According to PBEsol+DMFT at 600 K with a fixed double counting, Ti2FeNi3ZnSn (space group R3m) (double counting: fixed, bands: pbesol, kelvin: 600) has a magnetic-ion share of the DMFT DOS at the gap edge where that share is smaller (0 if gapless or if a wide band sets the gap) of 0.00 %.

At the r²SCAN+rVV10 level, monoclinic RuPd₃P₅ (space group P2₁/c, No. 14) shows a net magnetization of 0.00 μ_B/atom.

According to DFT (r2SCAN), hexagonal ScPtSi (space group P6̄2m, No. 189) has a G-modulus of 90 GPa and a modulus of elasticity in tension of 228 GPa.

At the DFT (r2SCAN) level, triclinic SrMo₂O₇ (space group P1̄, No. 2) shows a formation enthalpy of -2.47 eV per atom.

At the DFT (r2SCAN) level, monoclinic Cs₃Au₃Bi₂ (space group C2/c, No. 15) shows a formation enthalpy of -0.44 eV per atom.

According to hybrid DFT (HSE06), GaMoO4 (space group I41/a) has a calculated band gap E_g of 2.11 eV.

At the DFT (r2SCAN) level, SrMg3In (space group I4mm) shows a net magnetization of 0.00 μ_B/atom.

At the DFT (PBEsol) level, orthorhombic Mo₄CH₂ (space group Pbam, No. 55) shows a formation enthalpy of -0.17 eV per atom.

According to DFT (r2SCAN), Sc2CrMoN5 (space group C2/m) has a crystal density of 4.95 g/cm^3, a decomposition energy ΔE_d (compound minus competing phases) of 116 meV per atom, a cohesive energy (E_coh) of 5.78 eV per atom and an electronic density of states at the Fermi level N(E_F) of 0.05 per eV per atom.

At the r²SCAN+U+rVV10 level, trigonal TiO₂ (space group P3̄1m, No. 162) shows a cell volume per atom of 10.2 Å3/atom. In the lab, TiO2 (P42/mnm) shows a volume of 10.41 Å³/atom (diffraction).

At the hybrid DFT (HSE06) level, NaBiO2 (space group C2/c) shows a calculated band gap E_g of 1.97 eV.

At the DFT (r2SCAN) level, orthorhombic BaSn₂O₅ (space group P2₁2₁2₁, No. 19) shows a formation enthalpy of -2.21 eV per atom.

According to isotropic Eliashberg theory in PBEsol, orthorhombic CoSi₂P₃ (space group Imm2, No. 44) has a superconducting critical temperature T_c from the isotropic Eliashberg equations of 1.1 K.

At the r²SCAN+rVV10 level, ε-Bi₂O₃ (space group Pccn, No. 56) shows a net magnetization of 0.00 μ_B/atom.

At the DFT (r2SCAN) level, the (100) surface of Li2SiO3 (space group Cmc21) shows an ionization potential of 6.18 eV.

At the DFT (r2SCAN) level, rhombohedral Ag₂HfO₃ (space group R3̄c, No. 167) shows a cell volume per atom of 14.9 Å3/atom.

At the r²SCAN+rVV10 level, V2OS3 (space group P21/m) shows a formation enthalpy of -1.39 eV per atom.

According to r²SCAN+rVV10, monoclinic MoCoPd₃P₅ (space group P2₁/m, No. 11) has a formation enthalpy of -0.47 eV per atom.

At the r²SCAN+rVV10 level, tetragonal BaTeSe₂ (space group P4̄2₁m, No. 113) shows a G-modulus of 25 GPa and a modulus of elasticity in tension of 61 GPa.

According to r²SCAN+rVV10, cubic Bi (space group Im3̄m, No. 229) (non-spin-polarized) has a crystal density of 11.36 g/cm^3, a cohesive energy (E_coh) of 2.36 eV per atom and an electronic density of states at the Fermi level N(E_F) of 0.62 per eV per atom. In the lab, Bi (rhombohedral, R-3m) shows a cohesive energy of 2.18 eV per atom. In the lab, Bi (α, R-3m) shows a density of 9790 kg/m³ (293 K).

According to r²SCAN+rVV10, triclinic SnSi₂O₅ (space group P1̄, No. 2) has a calculated lowest direct bandgap of 3.39 eV.

At the DFT (r2SCAN) level, orthorhombic V₃BO (space group Cmcm, No. 63) shows a bulk modulus B of 261 GPa.

According to r²SCAN+rVV10, rhombohedral Hg₂GeBi₄ (space group R3̄m, No. 166) has a formation enthalpy of 0.06 eV per atom.

At the DFT (r2SCAN) level, a (013)-oriented orthorhombic Ca₂RuSbO₇ surface (space group Imma, No. 74) (remark: may be polar) shows a specific surface energy of 1.42 J/m2.

At the DFT (r2SCAN) level, orthorhombic Pa₂Se₃ (space group Pnma, No. 62) shows a cell volume per atom of 25.1 Å3/atom.

At the DFT (r2SCAN) level, K10LaSi3O12(NO3) (space group R3) shows a formation enthalpy of -2.24 eV per atom.

According to r²SCAN+U, cubic NaBaWMoO₆ (space group F4̄3m, No. 216) has a crystal density of 6.85 g/cm^3 and a decomposition energy ΔE_d (compound minus competing phases) of 16 meV per atom.

At the DFT (r2SCAN) level, tetragonal Fe₅OsAl₂ (space group P4₂/mcm, No. 132) shows a cell volume per atom of 12.5 Å3/atom.

According to DFT (r2SCAN), VCrGaN (space group Pnma) has a formation enthalpy of -0.66 eV per atom.

According to r²SCAN+U+rVV10, cubic Mn₃Fe₄F₁₈ (space group I4̄3m, No. 217) has a formation enthalpy of -2.61 eV per atom.

At the DFT (r2SCAN) level, monoclinic Au₂ScRuO₆ (space group P2/m, No. 10) shows a crystal density of 8.21 g/cm^3, a decomposition energy ΔE_d (compound minus competing phases) of 71 meV per atom, a cohesive energy (E_coh) of 4.74 eV per atom and an electronic density of states at the Fermi level N(E_F) of 0.18 per eV per atom.

At the derived from the RPA on the spins' coupling (on r²SCAN+U's orbitals) level, tetragonal LiYVO₄ (space group P4̄2₁m, No. 113) shows a ΔE_RPA = E(FM) − E(lowest antiparallel order) of 49 meV per magnetic atom.